DFT-PBEsol gives W3Ni (No. 221) a density of electronic states g(E) within roughly 0.2 eV on either side of the Fermi level of 0.765 states/eV per atom.
DFT-PBE predicts that ordered Ge0.5Si2.5C (No. 25) (+0.5% isotropic strain within the (001) plane) has a cell parameter a of 3.506 Å, a b lattice parameter of 3.509 Å, a unit-cell parameter c of 9.938 Å, a ρ_calc of 3.220 g/cm^3, a ⟨dNN⟩ of 2.115 Å and a d_min(Si–first shell) of 1.997 Å.
DFT-r2SCAN gives NaBiTi2O6 (C2/m) (-2% biaxial strain in the (100) plane) a cell parameter a of 10.95 Å, a b lattice parameter of 5.315 Å, a unit-cell parameter c of 5.512 Å, a ρ_calc of 4.712 g/cm^3, a ⟨dNN⟩ of 1.930 Å and a d_min(Bi–first shell) of 2.293 Å. As measured, unstrained Na0.5Bi0.5TiO3 (alloy, rhombohedral perovskite, R3c) has a density of 6.01 g/cm³ (ceramic, X-ray density, powder XRD Rietveld).
DFT-HSE06 gives LaGdO2S (No. 156) a magnetic moment of 1.4 Bohr magnetons per atom.
optB88-vdW gives Au4TiS4 (No. 121) (remark: doubtful) a density of electronic states g(E) within roughly 0.2 eV on either side of the Fermi level of 0.050 states/eV per atom.
DFT-r2SCAN predicts that HfVMo2 (No. 10) has a K0 of 192 GPa.
SevenNet-0 (machine-learned potential) predicts that HfRhSi (No. 189) has a mean atomic volume of 16 Å3/atom.
GW (G0W0@PBE) gives Al3As2Sb (Imm2) a calculated electronic band gap of 1.7 eV.
PBEsol+D3(BJ) gives 2H delafossite copper aluminum oxide (+1.2% isotropic strain within the (0001) plane) a mean atomic volume of 10 Å3/atom. Experiment gives unstrained CuAlO2 (P63/mmc) a volume of 9.99 Å³/atom (diffraction).
PET-OMat-S (machine-learned potential) predicts that InGaBSb3 (No. 8) (+2% [010] uniaxial strain) has a mean atomic volume of 28 Å3/atom.
optB88-vdW gives GaAlNAs (No. 156) (remark: doubtful: it includes the strain energy of another functional's geometry) a formation energy of -0.4 eV/atom.
DFT-PBE predicts that germanium disulfide (No. 122) (+3% [110] uniaxial strain) has a mean strain normal to the load axis of -0.657 %.